Computed values

HSEsol predicts that Cu7Si2 in P-3m1 has a mean density of states in a window of roughly ±0.2 eV centred on E_F of 0.183 states/eV per atom. r2SCAN gives Cu3Se4Tl2 in Fmmm, #69 a calculated band gap of 0.00 eV. r2SCAN predicts that BeCdHg4Zn2Te8 in Cm (at 2 GPa) has a cell volume per atom of 30.6 Å³/atom. r2SCAN-L gives Te in P3121, #152 (+1.2% strain applied along the [0001] axis) an energy relative to the unstrained structure of 0.619 meV atom⁻¹ and a σ_uniaxial (tensile > 0) of 0.421 GPa. PBEsol predicts that VPd6Au2 in C2/m has a mean density of states in a window of roughly ±0.2 eV centred on E_F of 0.989 states/eV per atom, a spin polarization near the Fermi level of 28.86 % and a maximum spin magnetic moment on a single atom of 0.708 μ_B. PBEsol gives CFe2Ge2HfY in Cm, #8 (at 2.5 GPa) a mean density of states in a window of roughly ±0.2 eV centred on E_F of 0.502 states/eV per atom. PET-OMat-S (machine-learned potential) gives MnP2SrV in I-4m2, #119 a Voigt–Reuss–Hill shear modulus of 38.77 GPa, an isotropic Young's modulus in the Voigt–Reuss–Hill (VRH) scheme of 94.45 GPa, an elastic modulus C11 of 93.53 GPa, an elastic modulus C12 of 29.67 GPa, an elastic modulus C13 of 38.27 GPa and an elastic modulus C33 of 105.8 GPa. r2SCAN+rVV10 predicts that Cu6MnNi5 in Immm, #71 (at 6 GPa) has a mean density of states in a window of roughly ±0.4 eV centred on E_F of 0.828 states/eV per atom, a spin polarization near the Fermi level of -41.87 % and a maximum spin magnetic moment on a single atom of 3.786 μ_B. r2SCAN+rVV10 gives cotunnite-type SnCl2 in Pnma (started as Pnma) a cell volume per atom of 26.1 Å³/atom. In the lab, it shows a volume of 26.49 Å³/atom (diffraction). r2SCAN gives AlHf3P in Cmcm, #63 a ρ of 9.997 g/cm^3, an average nearest-neighbor distance of 2.556 Å, an a of 3.560 Å, a b of 11.65 Å, a unit-cell parameter c of 9.506 Å and a mean bond length between the P site and its 6 nearest neighbours of 2.488 Å. mBEEF gives O2PbSn in Pmmn, #59 an optical reflectance for 589 nm light of 19.70 %, a real part of the complex refractive index at 589 nm of 2.444, an imaginary refractive index (589 nm) of 0.560, a real part of the complex refractive index at 193 nm of 1.700 and an imaginary refractive index (193 nm) of 1.398. r2SCAN gives ordered PbSnS1.5Te0.5 in Pmm2, #25 a cell volume per atom of 28.1 Å³/atom. BEEF-vdW predicts that AgC2V5 in Immm, #71 has a cell volume per atom of 12.0 Å³/atom. HSE06 predicts that AgH6IrLi2 in P-3m1, #164 ((0001)-plane biaxial strain: -1%) has a calculated band gap of 3.02 eV. PBEsol gives GaLiO2 in P63/mmc, #194 a cell volume per atom of 10.8 Å³/atom. In the lab, GaLiO2 (Pna21) shows a volume of 10.75 Å³/atom (diffraction). r2SCAN gives Te4Ti5 in I4/m, #87 (at 1 GPa) a cell volume per atom of 21.4 Å³/atom. When Te4Ti5 (I4/m) at ambient pressure is measured, the volume is 21.65 Å³/atom (diffraction). PBEsol gives GeMoO4 in I41md, #109 a mean density of states in a window of roughly ±0.4 eV centred on E_F of 0.330 states/eV per atom, a spin polarization near the Fermi level of 7.82 % and a maximum spin magnetic moment on a single atom of 1.335 μ_B. r2SCAN gives Be2Hg3S5 in R3m, #160 (-3% strain applied along the [0001] axis) a hole effective mass m_h* harmonically averaged over directions of 0.309 mₑ, an energy relative to the unstrained structure of 7.105 meV atom⁻¹ and a σ_uniaxial (tensile > 0) of -3.466 GPa. PBEsol gives ordered Al2Te0.75Se0.25 in Amm2, #38 a cell volume per atom of 21.4 Å³/atom. PBEsol gives MoNi4 in R-3m, #166 a mean density of states in a window of roughly ±0.2 eV centred on E_F of 1.604 states/eV per atom, a spin polarization near the Fermi level of -53.71 %, a Voigt–Reuss–Hill shear modulus of 73.94 GPa, an isotropic Young's modulus in the Voigt–Reuss–Hill (VRH) scheme of 200.0 GPa, an elastic modulus C11 of 337.2 GPa and an elastic modulus C12 of 209.7 GPa. Experimentally, Ni0.8Mo0.2 (alloy, Fm-3m) has a Young's modulus of 189 GPa (film, electrodeposited, 29 wt% Mo, about 6 nm grains, nanoindentation). HSE06 gives Rb2ZnSnTe4 in I-42m an electron effective mass m* of 0.36 mₑ. DD-r2SCANH+SOC predicts that ordered Cd0.5Hg0.5S in Pna21, #33 ((001)-plane biaxial strain: +1.5%) has a calculated lowest direct band-gap energy E_dir of 1.505 eV. r2SCAN predicts that AlAu2Pd3 in Cmmm, #65 has a mean density of states in a window of roughly ±0.4 eV centred on E_F of 0.276 states/eV per atom. PBEsol gives LiNiScSi in F-43m, #216 a cell volume per atom of 12.9 Å³/atom. PBEsol predicts that Co4Fe4N in I4/mmm, #139 has an a of 5.486 Å, a unit-cell parameter c of 6.208 Å, a ρ of 8.409 g/cm^3, an average nearest-neighbor distance of 2.001 Å, a shortest Co nearest-neighbour distance of 1.836 Å and a first-shell Co bond distance (max.) of 3.152 Å. HSE06 predicts that Al4CoNi4Ru2 in P3m1, #156 has a magnetization M of 0.48 μB/atom. DD-PBE0 predicts that ordered Ga0.5Al0.5P0.5As0.5 in P3m1, #156 ((0001)-plane biaxial strain: +3%) has a calculated band gap of 1.24 eV. PBEsol predicts that AlCrFeRu in F-43m, #216 has a magnetization M of 0.24 μB/atom. r2SCAN+rVV10 gives Co5Mn4 in I4/mmm, #139 a cell volume per atom of 12.0 Å³/atom. GFN1-xTB (tight binding) predicts that C2Ge3 in I-4m2, #119 (at 6 GPa) has a calculated band gap of 0.00 eV. r2SCAN gives Ag2AuBi4 in C2/m, #12 (fixed AuAg2Sn4 cell) a mean density of states in a window of roughly ±0.2 eV centred on E_F of 0.373 states/eV per atom, a Voigt–Reuss–Hill shear modulus of 15.31 GPa, an isotropic Young's modulus in the Voigt–Reuss–Hill (VRH) scheme of 43.96 GPa, a polycrystalline Poisson's ratio ν (Hill average) of 0.436, a speed of sound (longitudinal, polycrystalline) of 3.262 km/s and a polycrystalline transverse sound velocity of 1.101 km/s. r2SCAN gives As2Ga3N2Sb in Pm, #6 a ρ of 5.476 g/cm^3, an average nearest-neighbor distance of 2.087 Å, an a of 4.594 Å, a b of 3.603 Å, a unit-cell parameter c of 9.332 Å and an angle between the a and c axes of the conventional cell of 92.63 deg.